Simulation summary

Lu<sub>3</sub>Pd<sub>6</sub>AgAu<sub>2</sub> (C2/m, No. 12) / r2SCAN meta-GGA / Ag–neighbour distance averaged over the 12 closest atoms: 2.901 Å / Au–neighbour distance averaged over the 12 closest atoms: 2.897 Å
Cu3BiSe4 (I-42m) / r2SCAN meta-GGA / unit-cell edge length a: 5.735 Å / c lattice constant: 11.37 Å / density ρ: 6.357 g/cm^3 / mean nearest-neighbour distance: 2.438 Å / Cu–neighbour distance averaged over the 4 closest atoms: 2.399 Å
TiCu<sub>5</sub> (F-43m, No. 216) / r2SCAN meta-GGA / intrinsic resistivity at 300 K: 69.6 μΩ·cm
NaZn<sub>2</sub>AlSe<sub>3</sub>S (Cm, No. 8) / DFT (PBEsol) / average electron effective mass: 0.16 m0
Ca<sub>4</sub>AuGa (P4/mmm, No. 123), constrained to the Sr<sub>4</sub>AuGa lattice / SG4 / near-Fermi-level density of states (DOS, window half-width ≈ 0.2 eV): 0.752 states/eV per atom
TaNi<sub>5</sub> (F-43m, No. 216), uniaxial strain ε = +2.4% along [111] / r2SCAN meta-GGA / V/N: 11.7 Å^3/atom
AgBS<sub>2</sub> (I-42d, No. 122) / mTASK / average electron effective mass: 0.36 m0
Sc3O4Br (P4/mmm) / MACE-MPA-0 (machine-learned potential) / minimum optical phonon frequency ω<sub>min</sub> at the Γ point (imaginary modes negative): -53.54 1/cm
Sr2GaGe (Amm2) / PET-MAD-S 1.6 (machine-learned potential) / V/N: 29.6 Å^3/atom
Zr3TiO (Pm-3m) / PET-OMat-S (machine-learned potential) / compression modulus: 129 GPa
Hf<sub>2</sub>Ta<sub>3</sub>Pt (R-3m, No. 166) / r2SCAN+SOC / heat of formation: -0.39 eV per atom
Ca<sub>3</sub>NbVO<sub>8</sub> (Cm, No. 8) / r2SCAN0 / V/N: 13.7 Å^3/atom
LiIrGa2 (Fm-3m) / DFT-LDA / V/N: 13.4 Å^3/atom; vs experimental value: volume 13.53 Å³/atom (diffraction)
MoPt2Se4Te2 (C2/m) / rVV10 / net spin moment: 0.26 μB/atom
Sr<sub>4</sub>MnCuO<sub>6</sub> (C2/m, No. 12) / DFT-LDA / net spin moment: 0.33 μB/atom
Au<sub>4</sub>PdIn (C2/m, No. 12) / DFT (PBEsol) / intrinsic resistivity at 300 K: 7.2 μΩ·cm
ordered In<sub>0.5</sub>Ga<sub>0.5</sub>Sb<sub>0.25</sub>As<sub>0.75</sub> (P4mm, No. 99) / r2SCAN meta-GGA (remark: doubtful: the cell and its end members may not have kept one structure) / mixing energy relative to InGaSb<sub>2</sub> and InGaAs<sub>2</sub> in the P4/nmm structure: 3.553 meV per atom
AlN (R3m) / r2SCAN meta-GGA / ε(0): 8.1; vs experimental value: AlN (phase not stated): static permittivity 8.5 (ceramic, liquid-phase sintered)
ordered Ta<sub>0.25</sub>Nb<sub>0.75</sub>As<sub>0.5</sub>P<sub>0.5</sub> (Cm, No. 8), -3.6% biaxial (001) strain at constant perpendicular cell length / r2SCAN meta-GGA (remark: without LO-TO splitting) / maximum zone-center phonon frequency (no LO-TO splitting): 433 1/cm
ilmenite-type ZnSiO<sub>3</sub> (R-3, No. 148), uniaxial ε_[1-100] = -2.25%, ε<sub>⊥</sub> = 0 / r2SCAN meta-GGA / minimum optical phonon frequency ω<sub>min</sub> at the Γ point (imaginary modes negative): 154.9 1/cm
LaAuGa6 (P4/mmm), at 5 GPa / r2SCAN+SOC / near-Fermi-level density of states (DOS, window half-width ≈ 0.2 eV): 0.241 states/eV per atom
LiTaOsGe (F-43m, No. 216) / r2SCAN meta-GGA / calculated energy gap: 0.83 eV
MgHfPd<sub>2</sub> (Fm-3m, No. 225), ε<sub>biax</sub> = +3% in the (111) plane / LAK / calculated energy gap: 0.00 eV
Li3TaSe2Te2 (Cmm2), +1.5% uniaxial strain along [010], other dimensions held / DFT (PBEsol) / total energy per atom referenced to zero strain: 0.378 meV per atom / uniaxial stress (tension positive): 0.250 GPa